First-principles data

Calculations on Pb2Ga (I4/mmm) with DFT (PBE) yield a computed energy gap of 0.00 eV.
Calculations on MgSnTe2 (P-6m2) (at a pressure of 1 GPa) with HSE06 hybrid DFT (remark: doubtful: the step to a band edge, which was taken from another method's bands, may not hold here) yield a computed energy gap of 0.00 eV.
Calculations on YAl3N4 (Pm-3m) with GW (G₀W₀@PBE) yield a computed energy gap of 2.57 eV.
With DFT (PBE), we obtain for ordered Mg0.5Cd0.5Se0.75Te0.25 (P3m1) a computed energy gap of 0.93 eV.
Calculations on cubic rubidium hexafluorosilicate (Fm-3m) with HSE06@PBE yield a computed energy gap of 9.15 eV.
With PW91, we obtain for In2GeSiO7 (Cm) (+2% biaxial strain in the (010) plane) a computed energy gap of 2.28 eV.
Calculations on Cr4InAuS8 (F-43m) (antiferromagnetic order between adjacent (001) planes) with DFT-LDA yield a computed energy gap of 0.31 eV.
Experimentally, unstrained ZnS (sphalerite, F-43m) has a band gap of 3.54 eV (298 K). Calculations on zinc-blende ZnS (F-43m) (-1.5% equibiaxial strain in (110)) with PBEsol+D3(BJ) yield a computed energy gap of 2.44 eV.
In experiments on unstrained RuAl (Pm-3m), the band gap is 0 eV (metallic, no gap). Calculations on CsCl-type ruthenium aluminide (-1% equibiaxial strain in (001)) with DFT (PBEsol) yield a computed energy gap of 0.00 eV.
When La2TeO6 (P212121) is measured, the band gap is 4.3 eV (powder, diffuse reflectance). Calculations on La2TeO6 (lanthanum orthotellurate) (R-3) with HSE06@PBE yield a computed energy gap of 5.60 eV.
With DFT (PBE), we obtain for Pb3STe2 (I4/mmm) a computed energy gap of 0.17 eV.
Calculations on Co4Mn2GeSb (R-3m) with DFT-LDA yield a computed energy gap of 0.00 eV.
With DFT (PBE), we obtain for Sc3YLa2O9 (P-3m1) a computed energy gap of 2.66 eV.
When CsCl (Pm-3m) is measured, the band gap is 8.1 eV. Calculations on rock-salt cesium chloride with GW (G₀W₀@PBE) yield a computed energy gap of 7.55 eV.
With HSEsol, we obtain for Cd3Mg3S5Se (Pmm2) a computed energy gap of 1.54 eV.
In experiments on Cd0.5Zn0.5S0.5Se0.5 (wurtzite, P63mc), the band gap is 2.45 eV (film, 300 K, optical transmission). With HSE06@PBE, we obtain for ordered Cd0.5Zn0.5S0.5Se0.5 (Pmm2) (uniaxial strain ε = +2.4% along [010]) a computed energy gap of 1.87 eV.